DFT results

1. cubic double perovskite strontium nickel tungstate: PBE0 maximum local spin moment 1.735 μB [expt.: Sr2NiWO6 (I4/m): ordered moment 1.9 μB (for Ni, give or take 0.2, at 1.5 K, by neutron diffraction, on a powder)]
2. orthorhombic Cd3MnS4 [No. 38]: PBEsol maximum local spin moment 4.175 μB, hole eff. mass (directional harmonic avg.) 0.315 m_0
3. rhodochrosite (manganous carbonate) [No. 167]: LDA (remark: not the ground state) maximum local spin moment 4.822 μB [expt.: ordered moment 5 μB (calcite, for Mn)]
4. hexagonal YMnS3 [No. 194]: PBEsol maximum local spin moment 3.660 μB
5. CaFe2B2O6 [I4/mcm]: PBE+U maximum local spin moment 3.740 μB
6. orthorhombic MgNiF4 [No. 65]: PBE maximum local spin moment 1.720 μB
7. rhombohedral K2LiCr3F12 [No. 166]: r2SCAN maximum local spin moment 2.860 μB
8. monoclinic SrMnFeF7 [No. 5]: PBE+U maximum local spin moment 4.660 μB
9. orthorhombic Ag5MnO4 [No. 31]: r2SCAN maximum local spin moment 3.580 μB
10. tetragonal SrMnBi2 [No. 119], uniaxially strained by +2.25% along [110], zero transverse strain: PBE maximum local spin moment 4.497 μB [expt.: SrMnBi2 (I4/mmm): ordered moment 3.75 μB (for Mn, at 10 K, by neutron diffraction, on a single crystal)]
11. CdMnSeTe [Cm]: HSE06 maximum local spin moment 4.289 μB
12. monoclinic HfV2TiO8 [No. 6], at 8 gigapascals: r2SCAN maximum local spin moment 1.043 μB
13. orthorhombic Fe4TiMnO8 [No. 44]: r2SCAN maximum local spin moment 4.310 μB
14. rhombohedral MoSn3S8 [No. 166], -1.2% biaxial strain parallel to (11-20): r2SCAN+rVV10 maximum local spin moment 1.569 μB
15. monoclinic MnSb2S4 [C2/m]: LDA maximum local spin moment 4.144 μB
16. NaFeO2 [C2/m], -1% biaxial strain in the (001) plane: r2SCAN maximum local spin moment 4.051 μB [expt.: unstrained NaFeO2 (β, Pna21): ordered moment 4.2 μB (for Fe, 290 K)]
17. fcc nickel, ↑↓↑↓ spin stacking of (001) planes: PBE maximum local spin moment 0.143 μB, energy with respect to the ferromagnetically initialized state 57.99 meV per Ni atom [expt.: Ni (Fm-3m): ordered moment 0.6 μB (for Ni, reduced to saturation at 0 K)]
18. orthorhombic AgNiTiO4 [No. 74]: PBE+U maximum local spin moment 1.710 μB
19. copper dibromide, 2D slab: HSE06 maximum local spin moment 0.558 μB
20. FeGaO2I2, 2D slab: PBE+U maximum local spin moment 4.026 μB
21. tetragonal Ag2CdV2O7 [No. 113]: PBE+U maximum local spin moment 0.000 μB
22. orthorhombic Na2PdMnF7 [No. 74]: PBE+U maximum local spin moment 4.480 μB
23. monoclinic Sr2MnO3 [No. 15]: PBE+U maximum local spin moment 4.400 μB
24. rhombohedral InFeO3 [No. 148]: WC maximum local spin moment 3.846 μB